Simulation summary

Calculations on the rutile VO2 (100) surface (film thickness 9.1 Å) with LDA yield a surface formation energy of 1.01 J/m².
Calculations on Se on the As site (SeAs) in a sheet of Zn2AsBr (1/9 substitution) with LDA (remark: doubtful) yield a net μ_spin per cell of 0.500 μB and a largest single-site spin moment (m_max) of 0.128 μB.
Calculations on TiTa2AlC2 (No. 156) with PBEsol yield a unit-cell edge length a of 3.084 Å and a unit-cell edge length c of 18.71 Å.
With r2SCAN, we obtain for NaBiO2 (No. 15) (remark: doubtful: it includes the strain energy of another functional's geometry) a formation energy per atom of -1.52 eV per atom.
With MACE-MPA-0 (machine-learned potential), we obtain for CdAgAsO4 (No. 63) a bulk modulus K of 89 GPa.
Calculations on a 2D form of ordered Ta0.75Nb0.25S2 (No. 164) (layer number N = 1) with r2SCAN+D3(BJ) yield an energy of cleavage of 0.45 J/m².
Calculations on the Ta2Si (101) surface (No. 140) (film thickness 3.9 Å) with r2SCAN (remark: doubtful: it includes the strain energy of another functional's geometry) yield a surface formation energy of 2.59 J/m².
Calculations on a 2D form of β-InSe (layer number N = 1) with PBE+D3(BJ) (remark: without LO-TO splitting) yield a top zone-centre optical mode of 226 cm-1.
With PBE, we obtain for TiAu4 (No. 12) (remark: doubtful) an electronic DOS in a window of about ±0.4 eV centered on the Fermi energy of 0.523 states/eV per atom.
With PBEsol, we obtain for a neutral missing Pb atom (VPb) in altaite (PbTe) (32-atom supercell, Te-rich conditions) a formation energy of 1.47 eV.
Calculations on a 2D form of SnSSe (No. 6) (layer number N = 1) with PBE+D3(BJ) yield an orientationally averaged effective hole mass (harmonic average) of 0.373 m_e.
Calculations on the B2NP (11-20) surface (No. 160) (film thickness 7.2 Å) with r2SCAN yield an ionization potential (IP) of 5.15 eV.
Calculations on the BeHg2Zn2Te5 (11-20) surface (No. 160) (film thickness 8.8 Å) with PBE yield an average distance from each atom to its closest neighbor of 2.628 Å, a slab thickness between the outermost nuclei of 7.785 Å and a smallest interatomic separation of 2.391 Å.
With PBEsol, we obtain for Sb on the Ge site (SbGe) in a sheet of SiGeS2Se2 (16.7% Sb doping) a vertical height h between the lowest and highest atoms of 2.918 Å, a mean distance between the dopant and its 6 nearest neighbours of 2.609 Å and a per-atom area change ΔA/A_0 of 1.685 %.
With PW91, we obtain for a 2D form of alpha-GeSe (No. 62) (N = 3 layers) a conduction band minimum below the vacuum level of 3.66 eV. Experiment gives GeSe (Pnma) an electron affinity of 4.27 eV (ionisation energy less the band gap).
With PBE0@PBE, we obtain for the ordered In0.5Al0.5Sb (11-20) surface (No. 156) (film thickness 8.9 Å) an ionization potential (IP) of 5.52 eV.
With SevenNet-0 (machine-learned potential), we obtain for the ilmenite-type MgSiO3 (0001) surface (film thickness 18.3 Å) a surface formation energy of 0.98 J/m².
With PBE, we obtain for SiGe3C2O2S2 (No. 1) an electron effective mass m* of 0.44 m_e.
Calculations on a (100)-oriented slab of CaPd2As2 (ca. 9 Å thick, in the ordered crystal's own setting) with PBEsol (remark: doubtful) yield an electronic DOS in a window of about ±0.2 eV centered on the Fermi energy of 0.443 states/eV per atom.
Calculations on BiSbSe2Te (R3m) with optB88-vdW yield an orientationally averaged effective hole mass (harmonic average) of 0.173 m_e, a Voigt–Reuss–Hill shear modulus of 20.44 GPa, a Hill Young's modulus E_H of 51.14 GPa, a C11 of 74.13 GPa and a C12 of 23.00 GPa.
With HSE06, we obtain for the ordered Sc0.75Ga0.25N (100) surface (No. 139) (film thickness 6.7 Å) an ionization potential (IP) of 4.42 eV.
Calculations on the (111) surface of PdPt3 (Pm-3m) (9.1 Å film) with PBEsol yield a work function Φ of 5.74 eV.
With r2SCAN+D3(BJ)-ATM, we obtain for a sheet of Zr2S2SeTe (Pm) (2 layers) an ionization potential (IP) of 5.31 eV.
With LDA, we obtain for ScCu2AlO4 (No. 12) an electron effective mass m* of 0.68 m_e.